[r2SCAN+rVV10] spinel CdAl2S4 in Fd-3m: formation energy = -1.16 eV/atom
[r²SCAN] Zr3BeB5 in P-62m: density = 5.79 g/cm³, energy above competing phases = -10 meV/atom, cohesive energy = 6.70 eV/atom, states at Fermi level = 0.19 per eV per atom
[HSEsol] carborundum (SiC) in Pbam: formation energy = -0.25 eV/atom [observed: SiC (β, cubic, F-43m): formation enthalpy = -65 kJ/mol (298 K)]
[r²SCAN] RbPt6Cd6 in Immm: magnetic moment = 0.00 μB/atom
[Boltzmann transport with scattering in proportion to the density of states (r2SCAN's bands fitted to HSE06's, with spin-orbit coupling)] PbSnPoTe in R3m, temperature: 300, bands: hse06, doping: 20: Seebeck coefficient with 10²⁰ electrons per cm³ at 300 K, with scattering in proportion to the density of states = -1 μV/K, Seebeck coefficient with 10²⁰ holes per cm³ at 300 K, with scattering in proportion to the density of states = 12 μV/K
[r²SCAN] Gd₂Fe₃Ni₇ in Cmmm, (101) slab: surface energy = 1.95 J/m2
[r²SCAN] TiNb₂Mo₃Ga₂ in C2, spin-orbit: if heavy: logarithmic mean energy of the phonons that couple in r2SCAN, with any correction for spin-orbit coupling = 16.6 meV, London penetration depth without defects in r2SCAN, with any correction for spin-orbit coupling = 97 nm, coherence length without defects in r2SCAN, with any correction for spin-orbit coupling = 7 nm, spread of the superconducting gap over the Fermi surface in r2SCAN, with any correction for spin-orbit coupling = 43 %, product of λ and the phonons' mean square energy in r2SCAN, with any correction for spin-orbit coupling = 444 meV², depairing current density without defects = 149 MA/cm²
[the Boltzmann equation for a metal (r2SCAN, scaled by Ziman's formula, with PBEsol's spin-orbit correction)] LiAu₇ in Fm-3m, spin-orbit: if heavy: phonon-limited resistivity at 77 K by Ziman's formula in r2SCAN, with any correction for spin-orbit coupling = 1.58 μΩ cm
[r2SCANh] Ti4Ta2O13 in C2/c: volume = 10.8 Å³/atom
[r2SCAN+rVV10] MgZrTe₂IBr in P3m1: bulk modulus = 23 GPa
[r2SCAN+rVV10] MgInSbTe in R3m, (01-15) slab (remark: may be polar): surface energy = 0.65 J/m2
[r2SCAN+U] MnFeF₅ in C2/c (remark: without LO-TO splitting): highest zone-center phonon = 598 cm-1
[r2SCAN+rVV10] InSn₃As in Cc: bulk modulus = 47 GPa
[PBEsol] Fe₆Be₃Ga₂Si₅ in P4/mmm: bulk modulus = 200 GPa
[r²SCAN] Ca₆Pd₃PtO₁₂ in P-1: volume = 12.7 Å³/atom
[r2SCAN+U] Fe2O(PO4) in C2/c: largest atomic moment = 3.93 μB, magnetisation = 0.00 T, lead of parallel spins over the best other order = -58 meV per magnetic atom [observed: Fe2O(PO4) (Pnma): ordered moment = 4.22 μB (for Fe, the larger of two iron sites, at 12.1 K)]
[harmonic phonons in HSE06 (as a correction to r2SCAN's)] monazite-type CaSO4 in P21/c: lowest optical phonon at Γ (negative if imaginary) by HSE06 = 58 cm⁻¹, highest phonon at Γ without the LO shift by HSE06 = 1206 cm⁻¹, lowest phonon among the waves that double the cell (negative if imaginary) by HSE06 = -24 cm⁻¹, most imaginary phonon (negative, or 0 if there is none) by HSE06 = -24 cm⁻¹, top of the phonon spectrum by HSE06 = 1268 cm⁻¹ [observed: CaSO4 (Cmcm): highest zone-centre phonon = 1160 cm⁻¹ (Raman)]
[r2SCAN+U] LiFeF₄ in P2₁/c: magnetic moment = 0.00 μB/atom
[a model fitted to full electron-phonon transport (PBEsol, on bands fitted to HSE06's)] corundum-type gallia, carriers: electrons: best power factor with electrons, as a mean over directions, by a model fitted to full matrix elements = 5.8 μW/(cm K²)
[HSE06] CuIn₅S₈ in F-43m, temperature: 300: lattice thermal conductivity along c at 300 K by the Boltzmann equation in HSE06 = 2.81 W/(m K)
[PBEsol] ScZrSe₂ in P-6m2: magnetic moment = 0.00 μB/atom
[HSE06] Ba₂InUS₆ in P2₁/c: computed least direct gap = 2.23 eV
[strained cells' levels (r2SCAN, without spin-orbit coupling)] Tl₂InGaTe₄ in I-42m, temperature: 600, bands: hse06, carriers: electrons, doping: 19: electrons' deformation potential = 1.3 eV
[r2SCAN+rVV10] LiZrIrSn in F-43m: formation energy = -0.85 eV/atom